Computed values

[DFT (PBEsol)] Zr₂TiNiSi₄ [Pm, No. 6], -2% biaxial strain parallel to (010): mean atomic volume = 15 Å³ per atom
[PET-MAD-S 1.6 (machine-learned potential)] GeSnSTe [P4/mmm, No. 123], external pressure of 2 GPa: mean atomic volume = 26 Å³ per atom
[PBE+D3(BJ)] CdZnO₂ [Pmc2₁, No. 26]: mean atomic volume = 14 Å³ per atom
[DFT (PBE)] InGaP2 [P3m1]: mean atomic volume = 24 Å³ per atom
[DFT (PBE)] Ga3In3N4As2 [Cm]: mean atomic volume = 18 Å³ per atom
[DFT (PBEsol)] TaW₆Mo [P2/m, No. 10], +2% biaxial strain parallel to (001): mean atomic volume = 16 Å³ per atom
[DFT (PBEsol)] hexagonal K₃Bi [P6₃/mmc, No. 194]: mean atomic volume = 44 Å³ per atom; vs experimental value: volume 45.17 Å³/atom (diffraction)
[PET-OMat-S (machine-learned potential)] InGa₂P₃ [Imm2, No. 44]: mean atomic volume = 23 Å³ per atom
[vdW-DF-cx] TiSiO₄ [Cmmm, No. 65], +1.5% biaxial strain parallel to (001): mean atomic volume = 9 Å³ per atom
[PET-MAD-S 1.6 (machine-learned potential)] Ba2YPaO6 [Fm-3m], at 5 GPa: mean atomic volume = 16 Å³ per atom
[PBEsol+D3] Sb2O3 [Fdd2] (remark: doubtful: it relaxed to a cell whose proportions differ from the given one's by over 8%): mean atomic volume = 19 Å³ per atom; vs experimental value: Sb2O3 (Fd-3m): volume 17.34 Å³/atom (diffraction)
[vdW-DF-C09] Ta₅AlSiC₃ [R3m, No. 160]: mean atomic volume = 13 Å³ per atom